Simulation summary

* O₂Si, (0001)-oriented slab, about 7 Å thick, with S for the outermost O: HSE06@PBE calculated minimum direct energy gap 4.035 eV
* antimonselite (Sb₂Se₃): r2SCAN+D3(BJ) calculated minimum direct energy gap 1.116 eV [experiment: smallest direct gap 1.17 eV (orthorhombic, 298 K)]
* ceria (CeO₂) in Fm-3m, No. 225: TPSS calculated minimum direct energy gap 2.042 eV [experiment: smallest direct gap 3.27 eV (cubic fluorite, powder, UV-vis absorption)]
* CdI2-type I₂Mg, 2D form, 3 layers: r2SCAN+D3(BJ) calculated minimum direct energy gap 4.635 eV
* WSeTe in P-3m1: HSE06@PBE calculated minimum direct energy gap 1.742 eV
* rutile F₂Zn(110) surface in P4₂/mnm, No. 136, 13.6 Å film: DFT-PBE calculated minimum direct energy gap 3.041 eV [experiment: bulk F2Zn (P42/mnm): band gap 7.0 eV]
* In3P2Sb in Imm2: RPBE+D3 (remark: doubtful: the gap is so narrow that the bands may be crossed or inverted) calculated minimum direct energy gap 0.126 eV
* HLi₄N(001) surface in I4₁/a, No. 88, 12.3 Å film: HSE06@PBE calculated minimum direct energy gap 2.123 eV
* MgS in P63mc, (10-10) surface, 10.3 Å film: HSE06@PBE calculated minimum direct energy gap 3.682 eV
* BiS₃Sb₃Te₃ in Cm, No. 8, 2D form, 2 layers: PBE+D3(BJ) calculated minimum direct energy gap 0.505 eV
* Ge3STe2 in Cm, (010) surface, 6.1 Å film: HSE06@PBE calculated minimum direct energy gap 1.014 eV
* AlBN2 in P3m1, (11-20) surface, 10.0 Å film: WC calculated minimum direct energy gap 2.805 eV